DFT results

Compound; Space group; System; Method; Remark; Result; expt.
HO2Sc; No. 36; under 4 GPa pressure; rev-vdW-DF2; doubtful; electron effective mass m* 1.68 m₀; -
GeSe6Sn2; No. 162; -1.2% equibiaxial strain in (0001); MACE-MPA-0+D3(BJ) (machine-learned potential); -; cell volume per atom 24.1 Å³/atom; -
altaite (PbTe); -; -; GW (G0W0 from PBE); -; computed band gap 0.90 eV; band gap 0.31 eV (rock salt, 300 K)
Co3CrSi4; No. 146; -; PET-OMat-S (machine-learned potential); without LO-TO splitting; ω_max(Γ) 450 1/cm; -
AlSe4Ti2; No. 227; under 9 GPa pressure; SCAN; doubtful; maximum site-projected spin moment 1.040 μB; -
S2Si; No. 152; -; DFT (LDA); -; minimum optical phonon frequency ω_min at the Γ point (imaginary modes negative) 62.51 1/cm; -
wurtzite BeO; P63mc; -1.6% uniaxial strain along [0001]; Tersoff (force field); -; cell volume per atom 7.3 Å³/atom; unstrained BeO (P63mc): volume 6.90 Å³/atom (diffraction)
NbTe2; -; sheet; DFT (r2SCAN); -; near-Fermi-level density of states (DOS, window half-width ≈ 0.2 eV) 0.991 states/eV per atom; -
HgPbSe2; -; two-dimensional structure, -1.5% in-plane biaxial strain; DFT (PBEsol); -; E_vac − E_VBM 5.49 eV; -
wurtzite InN; -; -1.5% axial strain in the [0001] direction; HSEsol; doubtful: the step to a band edge, which was taken from another method's bands, may not hold here; computed band gap 0.72 eV; unstrained InN (P63mc): band gap 0.7 eV (photoluminescence)
ordered Ga0.5Al0.5Bi; No. 115; -; PET-OMAD-S (machine-learned potential); -; cell volume per atom 31.9 Å³/atom; -
Br2CdI2Zn; No. 25; -; PBE+D3(BJ); -; "minimum optical phonon frequency ω_min at the Γ point (imaginary modes negative) 25.50 1/cm; direction-averaged optical dielectric constant 4.265; n_avg (long-wavelength limit, mean over directions) 2.065"; -
EuYRu4Al6; P6/mmm; -; MACE-MPA-0 (machine-learned potential); -; cell volume per atom 17.5 Å³/atom; -
Al3As2Sb; No. 156; -; DFT (LDA); doubtful: it includes the strain energy of another functional's geometry; enthalpy of formation -0.32 eV per atom; -
AlAsGa3P3; No. 8; +1.5% axial strain in the [010] direction; r2SCAN+rVV10; -; hole eff. mass (directional harmonic avg.) 0.227 m₀; -
AlCu2Ru; No. 123; -; SCAN; -; "near-Fermi-level density of states (DOS, window half-width ≈ 0.2 eV) 0.637 states/eV per atom; mean Fermi velocity ⟨vF⟩ 3.398 10⁵ m/s"; -